Relaxed structures from a DFT study of Ba on Si's site in ZrSiO4 (I41/amd)

They can include metastable forms and reference structures, such as a clean host or a free molecule. Learned potentials proposed many of the starting structures, and made any amorphous part.

A periodic cell (BaO64Si15Zr16, charge -2), relaxed in r2SCAN with forces of up to 0.17 eV/Å left:
96
Lattice="6.6226 -6.6226 5.988 6.6226 6.6226 5.988 -6.6226 -6.6226 5.988" pbc="T T T"
O -1.237 -1.591 2.735
O 1.233 -1.602 2.701
Si 0.013 -1.632 3.759
Zr 3.219 1.626 3.835
O 3.39 -2.88 4.199
O 3.354 -0.457 4.212
O 0.003 -2.89 4.804
O 0.098 -0.527 4.938
Zr 0.004 -4.93 5.271
Si 3.354 -1.67 5.272
O -4.494 -5.039 5.606
O -2.083 -4.955 5.715
O 4.548 -4.975 5.666
O 2.106 -4.927 5.71
O 4.564 1.659 5.705
O 2.12 1.675 5.846
O 2.132 -1.721 6.344
O 4.547 -1.615 6.362
Si -3.344 -4.981 6.749
Zr 0.02 -1.658 6.741
Zr 6.666 -1.425 6.74
Zr 6.629 5.135 6.716
Si 3.343 -4.986 6.76
Si 3.378 1.659 6.815
O 6.675 -6.178 6.9
O 0.013 -6.164 7.12
O 0.006 -3.753 7.184
O 6.631 0.599 7.163
O 6.614 2.995 7.205
O -3.34 -6.193 7.815
O 3.309 -6.217 7.798
O -3.449 -3.743 7.796
O 3.477 -3.781 7.853
O 3.435 0.415 7.85
O 3.384 2.877 7.885
Zr 3.314 -8.268 8.248
Zr -3.32 -8.249 8.247
Si -0.009 -4.995 8.242
Ba 6.358 -4.215 8.219
Zr 3.314 -1.658 8.247
Si 6.627 1.794 8.265
O 1.227 -8.142 8.549
O -1.241 -8.076 8.55
O -1.219 -1.726 8.626
O 1.238 -1.731 8.639
O 7.835 -1.679 8.681
O 5.426 -1.596 8.673
O -1.228 -5.006 9.304
O 1.203 -5.015 9.315
O 5.417 1.687 9.347
O 7.836 1.698 9.35
Si -0.014 -8.372 9.575
O 7.935 -5.164 9.64
Si 0.003 -1.741 9.687
O -0.08 -9.938 9.802
O 5.206 -5.451 9.755
Si 6.631 -1.599 9.766
Zr 3.322 1.632 9.761
Zr 9.943 1.648 9.775
Zr 3.328 -5.032 9.879
O 3.247 -9.525 10.207
O 3.178 -7.113 10.174
O 3.327 -2.892 10.156
O 9.968 -2.882 10.153
O 3.341 -0.468 10.16
O 9.909 -0.453 10.18
O 0.006 -0.523 10.708
O 0.008 -7.269 10.785
O -0.003 -2.937 10.767
O 6.575 -2.882 10.754
O 6.651 -0.4 10.82
Zr 0.035 -11.658 11.061
Zr -0.021 -4.93 11.202
Si 3.315 -1.682 11.232
Si 9.943 -1.68 11.237
Si 3.294 -8.294 11.258
Zr 6.614 -5.074 11.317
O 2.039 -4.96 11.711
O 4.485 -4.888 11.874
O 0.166 -9.859 12.113
O 4.547 -8.295 12.291
O 2.101 -1.682 12.296
O 4.535 -1.673 12.286
O 8.709 -1.713 12.274
O 11.15 -1.663 12.312
O 2.145 -8.152 12.379
Zr 6.622 -1.645 12.695
Si 3.223 -4.945 12.83
O 6.616 -3.729 13.149
O 6.624 -6.187 13.17
O 3.181 -6.187 13.866
O 3.219 -3.728 13.895
Zr 3.329 -8.276 14.235
Si 6.609 -4.913 14.263
O 5.323 -5.27 15.208
O 7.917 -5.218 15.2

A periodic cell (BaO64Si15Zr16), relaxed in r2SCAN with forces of up to 0.36 eV/Å left:
96
Lattice="6.6226 -6.6226 5.988 6.6226 6.6226 5.988 -6.6226 -6.6226 5.988" pbc="T T T"
O -1.217 -1.609 2.689
O 1.24 -1.618 2.713
Si 0.001 -1.644 3.748
Zr 3.254 1.608 3.859
O 3.386 -2.901 4.243
O 3.387 -0.475 4.201
O -0.008 -2.896 4.804
O -0.034 -0.52 4.903
Zr -0.007 -4.952 5.303
Si 3.345 -1.664 5.287
O 4.533 -5.061 5.641
O -4.57 -4.971 5.665
O 2.097 -4.967 5.722
O -2.121 -4.947 5.713
O 4.57 1.657 5.727
O 2.115 1.637 5.836
O 2.106 -1.684 6.331
O 4.531 -1.548 6.399
Zr -0.017 -1.705 6.702
Zr 6.626 5.072 6.717
Si -3.358 -4.995 6.764
Si 3.351 -5.001 6.761
Zr 6.596 -1.281 6.837
Si 3.367 1.651 6.822
O 6.621 -6.212 6.864
O -0.028 -6.211 7.177
O -0.005 -3.785 7.166
O 6.618 0.623 7.207
O 6.628 2.99 7.218
O -3.309 -6.221 7.814
O 3.322 -6.207 7.835
O -3.511 -3.773 7.835
O 3.492 -3.753 7.8
O 3.415 0.424 7.885
O 3.363 2.877 7.883
Ba 6.71 -4.128 8.05
Zr 3.349 -8.267 8.247
Zr -3.324 -8.277 8.269
Si -0.005 -5.001 8.255
Zr 3.281 -1.663 8.264
Si 6.623 1.829 8.313
O 1.244 -8.152 8.592
O -1.241 -1.796 8.61
O 1.218 -1.774 8.608
O -1.213 -8.278 8.671
O 5.426 -1.626 8.685
O 7.81 -1.575 8.682
O -1.225 -4.981 9.318
O 1.217 -4.987 9.313
O 5.406 1.7 9.368
O 7.835 1.693 9.372
Si 0.047 -8.184 9.649
O 7.949 -5.229 9.613
O 5.31 -5.148 9.596
Si -0.01 -1.815 9.644
Zr 3.382 -5.004 9.832
Si 6.619 -1.588 9.799
Zr 9.922 1.646 9.78
Zr 3.318 1.651 9.766
O 3.28 -9.512 10.181
O 3.238 -7.088 10.207
O 3.306 -2.879 10.161
O 9.916 -2.887 10.16
O 3.318 -0.451 10.193
O 9.944 -0.461 10.164
O 0.438 -9.636 10.387
O -0.029 -0.578 10.642
O -0.025 -7.108 10.843
O 0.005 -2.937 10.788
O 6.645 -2.88 10.76
O 6.6 -0.402 10.859
Zr 0.002 -11.873 11.039
Zr 6.617 -5.064 11.239
Zr 0.001 -4.903 11.21
Si 9.935 -1.679 11.24
Si 3.245 -8.307 11.262
Si 3.317 -1.681 11.253
O -0.223 -9.772 11.687
O 2.049 -4.974 11.715
O 4.503 -4.946 11.818
O 2.015 -8.279 12.339
O 4.464 -8.329 12.333
O 2.095 -1.676 12.312
O 4.541 -1.704 12.318
O 8.71 -1.671 12.295
O 11.155 -1.686 12.301
Zr 6.63 -1.685 12.726
Si 3.253 -4.965 12.807
O 6.574 -6.261 13.148
O 6.658 -3.754 13.178
O 3.227 -6.207 13.855
O 3.237 -3.751 13.884
Zr 3.32 -8.293 14.248
Si 6.63 -5.021 14.174
O 7.877 -5.169 15.205
O 5.397 -5.015 15.24

A periodic cell (BaO64Si15Zr16, charge +2, atomic moments summing to 1.7 μB), relaxed in r2SCAN with forces of up to 0.25 eV/Å left:
96
Lattice="6.6226 -6.6226 5.988 6.6226 6.6226 5.988 -6.6226 -6.6226 5.988" pbc="T T T"
O -1.218 -1.628 2.664
O 1.224 -1.594 2.701
Si -0.014 -1.635 3.749
O 1.418 1.329 3.782
Zr 3.452 1.619 3.796
O 3.393 -2.903 4.244
O 3.412 -0.467 4.194
O -0.013 -2.89 4.797
O -0.077 -0.504 4.9
Zr -0.011 -4.944 5.295
Si 3.343 -1.658 5.285
O 4.567 -5.116 5.68
O -4.642 -5.021 5.747
O 2.116 -4.969 5.705
O -2.145 -4.948 5.687
O 6.351 -3.157 5.749
O 4.558 1.657 5.689
O 2.056 1.636 5.772
O 2.095 -1.677 6.321
O 4.524 -1.534 6.4
Zr -0.02 -1.702 6.703
Zr 6.62 4.953 6.716
Si -3.349 -5.005 6.758
Si 3.353 -5.009 6.767
Zr 6.585 -1.276 6.845
Si 3.337 1.638 6.773
O 6.576 -6.178 6.954
O 0.001 -6.208 7.168
O 0.018 -3.778 7.155
O 6.608 0.628 7.197
O 6.635 2.967 7.204
O -3.295 -6.207 7.84
O 3.318 -6.213 7.844
O 3.48 -3.759 7.798
O 3.374 0.425 7.849
O 3.317 2.869 7.829
O -3.481 -3.79 7.85
Ba 6.937 -4.094 8.106
Zr 3.332 -8.273 8.244
Si 0.068 -4.994 8.229
Zr -3.316 -8.287 8.277
Zr 3.276 -1.676 8.254
Si 6.611 1.813 8.314
O 1.237 -8.187 8.605
O -1.236 -1.772 8.629
O 1.215 -1.743 8.62
O -1.212 -8.289 8.673
O 5.436 -1.665 8.673
O 7.818 -1.553 8.694
O -1.154 -4.981 9.297
O 1.262 -4.981 9.31
O 5.386 1.703 9.349
O 7.822 1.689 9.371
O 5.368 -5.095 9.544
Si 0.04 -8.197 9.662
Si -0.005 -1.781 9.665
Zr 3.312 1.639 9.732
Zr 3.389 -5.001 9.799
Si 6.615 -1.584 9.803
Zr 9.898 1.64 9.779
O 3.255 -9.532 10.174
O 3.258 -7.093 10.207
O 3.301 -2.881 10.167
O 9.927 -2.901 10.159
O 9.949 -0.462 10.157
O 3.317 -0.445 10.179
O 0.416 -9.634 10.465
O -0.018 -0.561 10.706
O -0.027 -7.105 10.843
O 0.004 -2.933 10.796
O 6.655 -2.891 10.751
O 6.576 -0.398 10.86
Zr -0.026 -11.817 10.995
Zr 0.039 -4.921 11.203
Si 3.311 -1.672 11.248
Si 9.935 -1.68 11.233
Si 3.24 -8.32 11.259
Zr 6.512 -5.049 11.29
O 2.043 -4.976 11.702
O 4.475 -4.936 11.795
O 2.006 -8.304 12.342
O 4.457 -8.344 12.337
O 4.528 -1.696 12.326
O 8.713 -1.669 12.292
O 11.165 -1.671 12.295
O 2.079 -1.638 12.311
Zr 6.629 -1.673 12.723
Si 3.231 -4.96 12.803
O 6.533 -6.25 13.153
O 6.628 -3.752 13.166
O 3.227 -6.198 13.848
O 3.216 -3.748 13.877
Zr 3.33 -8.274 14.242
Si 6.612 -5.009 14.171
O 7.854 -5.147 15.207
O 5.381 -4.992 15.241

A periodic cell (BaO64Si15Zr16, charge +4), relaxed in r2SCAN with forces of up to 0.34 eV/Å left:
96
Lattice="6.6226 -6.6226 5.988 6.6226 6.6226 5.988 -6.6226 -6.6226 5.988" pbc="T T T"
O 1.2 -1.584 2.614
O -1.218 -1.478 2.78
O 1.425 1.217 3.651
Si 0.123 -1.634 3.813
Zr 3.528 1.618 3.849
O 3.318 -2.891 4.143
O 3.341 -0.455 4.176
O 0.005 -2.911 4.754
O 0.068 -0.47 4.918
Zr 0.019 -4.983 5.221
Si 3.304 -1.684 5.231
O 4.549 -5.098 5.637
O -2.131 -4.957 5.626
O 2.098 -4.926 5.633
O 4.615 1.647 5.703
O -4.685 -4.968 5.848
O 2.152 1.696 5.767
O 2.096 -1.705 6.322
O 4.537 -1.616 6.277
Zr 6.594 -1.451 6.621
Si -3.291 -4.997 6.737
Si 3.311 -4.991 6.711
Zr 6.665 4.85 6.687
O 6.183 -3.597 6.792
Zr 0.006 -1.671 6.782
Si 3.391 1.665 6.786
O 0.011 -6.167 7.125
O -0.006 -3.734 7.127
O 6.684 0.517 7.118
O 6.601 2.92 7.199
O -3.28 -6.205 7.811
O 3.145 -6.195 7.79
O 3.42 -3.782 7.801
O 3.367 0.441 7.838
O 3.431 2.891 7.841
O -3.33 -3.785 7.851
Zr -3.281 -8.294 8.21
Zr 3.199 -8.277 8.222
Si 0.027 -4.947 8.187
Ba 7.33 -4.334 8.187
Zr 3.319 -1.661 8.22
Si 6.642 1.672 8.246
O 5.61 -6.441 8.297
O -1.228 -8.192 8.59
O 1.187 -8.215 8.585
O 7.822 -1.73 8.586
O 5.408 -1.583 8.598
O -1.202 -1.594 8.692
O 1.227 -1.603 8.684
O 5.325 -5.575 9.269
O -1.152 -4.944 9.295
O 1.218 -4.907 9.286
O 5.431 1.618 9.309
O 7.858 1.647 9.297
Si -0.021 -8.177 9.653
Zr 3.207 -4.974 9.704
Si 6.602 -1.665 9.684
Zr 3.363 1.646 9.712
Zr 9.911 1.638 9.704
Si 0.018 -1.57 9.761
O 3.315 -9.499 10.133
O 3.333 -2.879 10.115
O 9.911 -0.46 10.135
O 3.241 -7.066 10.155
O 9.973 -2.901 10.162
O 3.288 -0.419 10.165
O 6.6 -3.049 10.56
O 0.004 -9.41 10.674
O 0.007 -6.969 10.737
O 0.015 -2.829 10.809
O 6.655 -0.501 10.798
O 0.017 -0.384 10.911
Zr -0.057 -11.465 10.993
Si 3.303 -8.293 11.226
Zr 0.062 -4.91 11.202
Si 3.32 -1.664 11.198
Si 9.953 -1.67 11.229
Zr 6.686 -5.024 11.373
O 4.561 -4.973 11.585
O 2.108 -4.926 11.64
O 2.071 -8.334 12.288
O 4.53 -8.288 12.303
O 2.095 -1.667 12.28
O 4.548 -1.688 12.255
O 8.708 -1.723 12.273
O 11.171 -1.62 12.334
Si 3.357 -4.96 12.69
Zr 6.613 -1.619 12.684
O 6.64 -3.715 13.113
O 6.65 -6.171 13.18
O 3.327 -6.186 13.76
O 3.337 -3.75 13.77
Zr 3.351 -8.252 14.217
Si 6.657 -4.918 14.19
O 5.413 -4.922 15.229
O 7.868 -4.908 15.266

A periodic cell (BaO64Si15Zr16, charge -1, atomic moments summing to 0.9 μB), relaxed in r2SCAN with forces of up to 0.23 eV/Å left:
96
Lattice="6.6226 -6.6226 5.988 6.6226 6.6226 5.988 -6.6226 -6.6226 5.988" pbc="T T T"
O -1.232 -1.61 2.689
O 1.233 -1.599 2.721
Si -0.014 -1.64 3.749
O 1.411 1.172 3.749
Zr 3.349 1.598 3.887
O 3.372 -2.896 4.214
O 3.423 -0.478 4.184
O -0.008 -2.897 4.799
O -0.091 -0.53 4.923
Zr -0.001 -4.949 5.275
Si 3.333 -1.666 5.265
O 4.485 -5.057 5.588
O -4.55 -4.965 5.677
O 2.08 -4.961 5.716
O -2.102 -4.938 5.701
O 4.581 1.659 5.727
O 2.129 1.705 5.856
O 6.368 -3.325 6.27
O 2.089 -1.679 6.305
O 4.505 -1.515 6.366
Si 3.347 -4.987 6.745
Zr -0.018 -1.703 6.714
Zr 6.614 5.124 6.705
Si -3.329 -4.99 6.756
Zr 6.583 -1.367 6.762
Si 3.381 1.67 6.833
O 6.558 -6.186 6.885
O -0.009 -6.184 7.14
O -0.006 -3.771 7.172
O 6.618 0.597 7.197
O 6.635 2.988 7.198
O -3.302 -6.212 7.808
O 3.34 -6.194 7.82
O 3.451 -3.744 7.786
O -3.444 -3.784 7.857
O 3.406 0.434 7.879
O 3.39 2.891 7.893
Zr -3.321 -8.272 8.249
Zr 3.326 -8.252 8.244
Si 0.021 -4.998 8.244
Ba 7.001 -4.235 8.209
Zr 3.295 -1.664 8.244
Si 6.616 1.809 8.281
O -1.224 -8.166 8.587
O 1.234 -8.11 8.582
O -1.237 -1.748 8.624
O 1.221 -1.738 8.611
O 5.42 -1.671 8.671
O 7.815 -1.591 8.665
O -1.196 -4.999 9.316
O 1.238 -4.985 9.305
O 5.402 1.702 9.35
O 7.826 1.693 9.355
Si 0.011 -8.27 9.633
O 5.338 -5.119 9.621
Si -0.001 -1.748 9.668
Zr 3.416 -4.992 9.806
Si 6.614 -1.608 9.772
Zr 9.912 1.639 9.765
Zr 3.306 1.655 9.771
O 0.087 -9.741 10.208
O 3.251 -9.502 10.177
O 3.268 -7.075 10.201
O 3.291 -2.879 10.152
O 9.906 -2.897 10.16
O 9.909 -0.471 10.151
O 3.325 -0.448 10.178
O -0.002 -0.515 10.671
O -0.012 -7.139 10.814
O 0 -2.92 10.771
O 6.677 -2.891 10.759
O 6.593 -0.411 10.828
Zr -0.041 -11.706 11.076
Zr 0.033 -4.906 11.214
Si 3.307 -1.675 11.237
Si 9.923 -1.68 11.233
Si 3.257 -8.296 11.254
Zr 6.607 -5.072 11.297
O 2.066 -4.965 11.692
O 4.512 -4.953 11.831
O 2.039 -8.271 12.328
O 4.473 -8.338 12.332
O 2.095 -1.659 12.308
O 4.538 -1.711 12.286
O 8.706 -1.671 12.294
O 11.143 -1.682 12.289
Zr 6.624 -1.66 12.716
Si 3.25 -4.964 12.8
O 6.614 -6.242 13.151
O 6.631 -3.747 13.192
O 3.203 -6.208 13.838
O 3.235 -3.748 13.87
Zr 3.317 -8.28 14.237
Si 6.625 -5.008 14.205
O 5.355 -5.118 15.207
O 7.88 -5.149 15.221

A periodic cell (BaO64Si15Zr16, charge +1, atomic moments summing to 0.9 μB), relaxed in r2SCAN with forces of up to 0.23 eV/Å left:
96
Lattice="6.6226 -6.6226 5.988 6.6226 6.6226 5.988 -6.6226 -6.6226 5.988" pbc="T T T"
O -1.22 -1.602 2.688
O 1.237 -1.607 2.712
Si -0.001 -1.632 3.751
Zr 3.361 1.625 3.817
O 3.383 -2.891 4.234
O 3.376 -0.454 4.2
O -0.011 -2.885 4.805
O -0.03 -0.498 4.902
Zr -0.006 -4.95 5.291
Si 3.341 -1.655 5.281
O 4.532 -5.069 5.641
O -4.573 -4.971 5.669
O 2.097 -4.961 5.72
O -2.119 -4.946 5.708
O 4.561 1.657 5.705
O 2.1 1.625 5.784
O 2.104 -1.684 6.33
O 4.528 -1.538 6.392
Zr -0.018 -1.708 6.699
Zr 6.625 5.066 6.72
Si -3.354 -4.995 6.756
Si 3.351 -5.003 6.757
Si 3.351 1.642 6.796
O 6.62 -6.203 6.887
Zr 6.598 -1.285 6.856
O -0.019 -6.214 7.175
O 0.001 -3.785 7.16
O 6.618 0.629 7.214
O 6.625 2.99 7.206
O -3.304 -6.21 7.824
O 3.317 -6.204 7.841
O -3.509 -3.785 7.846
O 3.508 -3.764 7.81
O 3.398 0.424 7.865
O 3.334 2.87 7.852
Ba 6.739 -4.18 8.077
Zr 3.346 -8.271 8.245
Si 0.015 -5 8.239
Zr -3.324 -8.282 8.267
Zr 3.283 -1.662 8.259
Si 6.62 1.839 8.314
O 1.242 -8.176 8.608
O -1.242 -1.799 8.609
O 1.218 -1.772 8.608
O -1.213 -8.286 8.682
O 5.427 -1.657 8.682
O 7.811 -1.608 8.682
O -1.201 -4.98 9.31
O 1.227 -4.985 9.31
O 5.4 1.707 9.361
O 7.835 1.703 9.369
O 7.954 -5.228 9.65
O 5.337 -5.127 9.593
Si -0.01 -1.815 9.643
Si 0.045 -8.195 9.666
Zr 3.337 -4.996 9.807
Si 6.619 -1.606 9.8
Zr 9.919 1.649 9.778
Zr 3.317 1.653 9.759
O 3.278 -9.508 10.17
O 3.248 -7.076 10.206
O 3.304 -2.883 10.164
O 9.923 -2.894 10.163
O 3.321 -0.452 10.183
O 9.937 -0.464 10.156
O 0.427 -9.636 10.455
O -0.033 -0.581 10.647
O 0.006 -2.944 10.784
O 6.645 -2.895 10.77
O -0.026 -7.105 10.851
O 6.602 -0.409 10.851
Zr 0 -11.874 11.045
Zr 0.012 -4.905 11.227
Si 9.933 -1.677 11.239
Si 3.246 -8.304 11.255
Zr 6.58 -5.042 11.306
Si 3.318 -1.677 11.252
O -0.25 -9.78 11.732
O 2.055 -4.972 11.699
O 4.497 -4.953 11.788
O 2.015 -8.28 12.334
O 4.464 -8.33 12.33
O 2.097 -1.668 12.313
O 4.542 -1.698 12.319
O 8.707 -1.671 12.294
O 11.153 -1.681 12.301
Zr 6.63 -1.676 12.732
Si 3.254 -4.968 12.799
O 6.566 -6.253 13.161
O 6.652 -3.763 13.181
O 3.23 -6.206 13.845
O 3.25 -3.751 13.87
Zr 3.316 -8.287 14.239
Si 6.625 -5.018 14.195
O 7.874 -5.162 15.217
O 5.393 -5.009 15.253

A periodic cell (BaO64Si15Zr16, charge +3, atomic moments summing to 0.9 μB), relaxed in r2SCAN with forces of up to 0.44 eV/Å left:
96
Lattice="6.6226 -6.6226 5.988 6.6226 6.6226 5.988 -6.6226 -6.6226 5.988" pbc="T T T"
O -1.223 -1.787 2.694
O 1.188 -1.559 2.651
O 1.444 1.22 3.654
Si 0 -1.673 3.765
Zr 3.542 1.61 3.859
O 3.305 -2.89 4.145
O 3.355 -0.455 4.182
O 0.052 -2.899 4.816
O -0.051 -0.475 4.868
Zr 0.026 -4.963 5.231
Si 3.294 -1.683 5.235
O 4.538 -5.073 5.624
O -2.122 -4.965 5.628
O 2.1 -4.934 5.634
O 4.617 1.659 5.714
O 2.152 1.655 5.774
O -4.675 -4.978 5.859
O 2.09 -1.675 6.328
O 4.527 -1.628 6.281
Zr 6.582 -1.444 6.613
Si -3.279 -5.003 6.74
Si 3.312 -4.997 6.713
O 6.209 -3.574 6.795
Zr 0.001 -1.675 6.761
Si 3.39 1.649 6.793
Zr 6.603 4.873 6.779
O 0.014 -6.165 7.134
O 0.003 -3.733 7.149
O 6.663 0.512 7.132
O 6.675 2.896 7.162
O -3.255 -6.2 7.825
O 3.132 -6.201 7.79
O -3.299 -3.781 7.845
O 3.404 -3.782 7.798
O 3.391 0.426 7.848
O 3.387 2.871 7.846
O 5.649 -6.123 8.019
Zr -3.305 -8.291 8.214
Zr 3.288 -8.286 8.229
Si 0.041 -4.951 8.2
Ba 7.376 -4.27 8.207
Zr 3.307 -1.668 8.238
Si 6.648 1.683 8.246
O -1.224 -8.198 8.593
O 1.213 -8.217 8.593
O 7.82 -1.68 8.597
O 5.4 -1.6 8.613
O -1.206 -1.59 8.703
O 1.218 -1.597 8.7
O 5.339 -5.45 9.148
O -1.139 -4.94 9.308
O 1.234 -4.911 9.295
O 7.863 1.645 9.299
O 5.435 1.658 9.307
Si -0.004 -8.183 9.647
Zr 3.235 -4.994 9.695
Si 6.598 -1.647 9.697
Zr 3.361 1.644 9.717
Zr 9.917 1.642 9.704
Si 0.01 -1.569 9.786
O 3.311 -2.887 10.13
O 9.904 -0.458 10.132
O 3.262 -9.533 10.168
O 3.295 -7.087 10.152
O 9.936 -2.906 10.151
O 3.281 -0.427 10.179
O 6.624 -3.027 10.583
O 0.005 -9.42 10.666
O 0.008 -6.972 10.738
O 0.001 -2.823 10.829
O 6.636 -0.483 10.808
O -0.002 -0.377 10.932
Zr -0.052 -11.478 11.013
Si 3.296 -8.31 11.229
Zr 0.08 -4.891 11.213
Si 3.297 -1.672 11.219
Si 9.925 -1.674 11.219
Zr 6.689 -5.041 11.352
O 2.128 -4.963 11.634
O 4.574 -4.971 11.57
O 2.065 -8.315 12.296
O 4.519 -8.315 12.312
O 2.078 -1.658 12.31
O 4.539 -1.696 12.262
O 8.697 -1.72 12.272
O 11.148 -1.637 12.305
Si 3.374 -4.963 12.684
Zr 6.62 -1.626 12.699
O 6.645 -3.73 13.114
O 6.648 -6.18 13.166
O 3.353 -6.185 13.757
O 3.344 -3.753 13.765
Zr 3.357 -8.244 14.217
Si 6.659 -4.933 14.189
O 5.417 -4.934 15.231
O 7.864 -4.94 15.273

A periodic cell (BaO64Si15Zr16, charge +3, atomic moments summing to 2.6 μB), relaxed in r2SCAN with forces of up to 0.18 eV/Å left:
96
Lattice="6.6226 -6.6226 5.988 6.6226 6.6226 5.988 -6.6226 -6.6226 5.988" pbc="T T T"
O -1.226 -1.72 2.664
O 1.18 -1.545 2.661
Si -0.022 -1.661 3.766
O 1.447 1.07 3.848
Zr 3.538 1.591 3.853
O 3.29 -2.902 4.147
O 3.415 -0.475 4.177
O 0.035 -2.91 4.79
O -0.142 -0.503 4.902
Zr 0.027 -4.963 5.224
Si 3.282 -1.693 5.23
O 4.51 -5.098 5.595
O -2.099 -4.996 5.614
O 2.09 -4.948 5.643
O 4.611 1.638 5.705
O -4.638 -4.96 5.843
O 2.143 1.722 5.817
O 2.069 -1.663 6.311
O 4.5 -1.625 6.291
Zr 6.554 -1.488 6.594
Si -3.246 -5 6.731
Si 3.31 -5.003 6.71
O 6.031 -3.615 6.721
Zr -0.015 -1.676 6.76
Si 3.407 1.645 6.804
Zr 6.606 4.856 6.774
O 0.009 -6.168 7.131
O 6.648 0.489 7.117
O -0.003 -3.732 7.15
O 6.668 2.879 7.163
O -3.283 -6.184 7.835
O 3.201 -6.211 7.79
O -3.195 -3.765 7.814
O 3.375 -3.788 7.797
O 3.381 0.419 7.848
O 3.419 2.868 7.853
O 5.71 -5.961 8.031
Zr -3.306 -8.291 8.217
Zr 3.288 -8.291 8.223
Si 0.039 -4.955 8.196
Ba 7.537 -4.136 8.213
Zr 3.298 -1.673 8.238
Si 6.644 1.654 8.237
O -1.224 -8.211 8.582
O 1.217 -8.195 8.581
O 5.398 -1.619 8.609
O 7.827 -1.611 8.613
O -1.203 -1.578 8.71
O 1.219 -1.6 8.7
O 5.41 -5.4 9.179
O -1.135 -4.957 9.311
O 1.237 -4.93 9.289
O 5.431 1.638 9.298
O 7.862 1.624 9.289
Si -0.002 -8.18 9.631
Zr 3.232 -4.99 9.698
Si 6.593 -1.626 9.699
Zr 3.355 1.637 9.729
Zr 9.914 1.635 9.7
Si 0.016 -1.57 9.791
O 3.304 -2.891 10.132
O 9.913 -2.917 10.134
O 9.909 -0.464 10.128
O 3.277 -9.528 10.163
O 3.286 -7.082 10.159
O 3.276 -0.436 10.174
O 0.036 -9.419 10.648
O 6.629 -2.995 10.604
O -0.006 -6.984 10.736
O 0.004 -2.837 10.821
O 6.619 -0.467 10.811
O 0.009 -0.385 10.945
Zr -0.057 -11.477 11.035
Si 3.287 -8.31 11.232
Zr 0.076 -4.909 11.209
Si 3.291 -1.675 11.22
Si 9.924 -1.686 11.209
Zr 6.681 -5.046 11.351
O 2.121 -4.963 11.633
O 4.56 -4.958 11.557
O 2.055 -8.342 12.301
O 4.507 -8.307 12.319
O 2.077 -1.667 12.315
O 4.529 -1.686 12.267
O 8.701 -1.719 12.269
O 11.152 -1.658 12.286
Si 3.371 -4.954 12.679
Zr 6.618 -1.631 12.685
O 6.638 -3.725 13.121
O 6.652 -6.178 13.17
O 3.362 -6.177 13.751
O 3.338 -3.75 13.764
Zr 3.372 -8.227 14.214
Si 6.662 -4.93 14.195
O 5.42 -4.934 15.24
O 7.87 -4.936 15.275

A periodic cell (BaO64Si15Zr16, charge +3, atomic moments summing to 0.9 μB), relaxed in r2SCAN with forces of up to 0.11 eV/Å left:
96
Lattice="6.6226 -6.6226 5.988 6.6226 6.6226 5.988 -6.6226 -6.6226 5.988" pbc="T T T"
O -1.231 -1.636 2.653
O 1.21 -1.558 2.69
Si -0.029 -1.621 3.736
Zr 3.476 1.614 3.777
O 1.431 1.377 3.851
O 3.385 -2.9 4.232
O 3.399 -0.459 4.193
O 0.002 -2.861 4.8
O -0.146 -0.455 4.86
Zr 0.004 -4.939 5.283
Si 3.335 -1.656 5.278
O 4.58 -5.132 5.691
O -2.136 -4.95 5.685
O 2.131 -4.949 5.711
O 4.549 1.655 5.68
O -4.64 -5.032 5.757
O 6.382 -3.171 5.784
O 2.036 1.645 5.843
O 2.084 -1.666 6.316
O 4.519 -1.547 6.391
Zr -0.03 -1.697 6.704
Zr 6.612 4.943 6.709
Si -3.34 -5.006 6.754
Si 3.364 -5.02 6.774
Zr 6.58 -1.272 6.843
Si 3.36 1.636 6.789
O 6.518 -6.172 6.947
O 0.018 -3.771 7.146
O 0.009 -6.2 7.16
O 6.599 0.632 7.201
O 6.64 2.967 7.201
O -3.296 -6.2 7.846
O -3.483 -3.789 7.846
O 3.527 -3.79 7.839
O 3.345 2.863 7.841
O 3.284 -6.22 7.852
O 3.404 0.422 7.857
Ba 7.006 -4.099 8.108
Zr 3.323 -8.286 8.24
Si 0.059 -4.986 8.217
Zr 3.279 -1.668 8.248
Zr -3.322 -8.292 8.272
Si 6.62 1.817 8.317
O 1.23 -8.184 8.614
O -1.232 -1.767 8.625
O 1.218 -1.756 8.618
O -1.218 -8.272 8.672
O 5.433 -1.681 8.661
O 7.814 -1.566 8.694
O -1.146 -4.974 9.296
O 1.25 -4.974 9.308
O 5.4 1.717 9.36
O 7.834 1.693 9.369
O 5.393 -5.274 9.485
Si 0.03 -8.191 9.669
Si -0.002 -1.78 9.666
Zr 3.326 1.641 9.739
Zr 3.28 -5.002 9.801
Si 6.604 -1.594 9.797
Zr 9.905 1.642 9.77
O 3.246 -9.526 10.178
O 3.276 -7.08 10.208
O 3.314 -2.895 10.169
O 9.928 -2.907 10.153
O 3.319 -0.455 10.171
O 9.937 -0.462 10.155
O 0.394 -9.635 10.472
O 6.603 -2.926 10.725
O -0.011 -0.562 10.709
O -0.032 -7.093 10.845
O 0.002 -2.936 10.795
O 6.58 -0.411 10.859
Zr -0.017 -11.816 10.991
Zr 0.023 -4.916 11.221
Si 3.31 -1.674 11.247
Si 9.924 -1.686 11.227
Si 3.242 -8.315 11.261
Zr 6.556 -5.022 11.359
O 2.048 -4.981 11.69
O 4.476 -4.932 11.733
O 2.008 -8.283 12.34
O 4.461 -8.344 12.336
O 4.525 -1.691 12.326
O 8.697 -1.695 12.284
O 11.153 -1.669 12.291
O 2.075 -1.639 12.307
Zr 6.618 -1.66 12.733
Si 3.255 -4.959 12.784
O 6.544 -6.24 13.16
O 6.619 -3.749 13.182
O 3.253 -6.193 13.834
O 3.235 -3.747 13.857
Zr 3.33 -8.263 14.24
Si 6.619 -5.005 14.192
O 7.87 -5.14 15.211
O 5.384 -4.995 15.249
